Computed values

MACE-MPA-0 (machine-learned potential) run on β-Pt₂Si finished: formation energy = -0.62 eV/atom; vs experiment: Pt2Si (I4/mmm): formation enthalpy = -213 kJ/mol (298 K)
PBEsol run on Cd2HgS3 (P3m1) finished: formation energy = -0.49 eV/atom
LDA run on rhombohedral BiI₃ finished: formation energy = -0.82 eV/atom; vs experiment: formation enthalpy = -150.6 kJ/mol (298.15 K, quoted from Cubicciotti)
PBE+D3(BJ) run on Tl₆Al₅GaS₃Se₉ (P31m) finished: formation energy = -0.37 eV/atom
PET-OMAD-S (machine-learned potential) run on Sc3Ta3Al2N2 (Amm2) finished: formation energy = -0.89 eV/atom
LDA run on palladium nickel germanide PdNiGe₂ (Pmm2) (remark: doubtful: it includes the strain energy of another functional's geometry) finished: formation energy = -0.29 eV/atom
PET-OMat-S (machine-learned potential) run on Nb₂CS₂ (R3̄m), two-dimensional crystal, 1 ML (remark: doubtful: it includes the strain energy of another functional's geometry) finished: formation energy = -0.88 eV/atom
PET-OMat-S+D3(BJ) (machine-learned potential) run on Al₅In₃P₂As₂Sb₄ (Cm) finished: formation energy = -0.16 eV/atom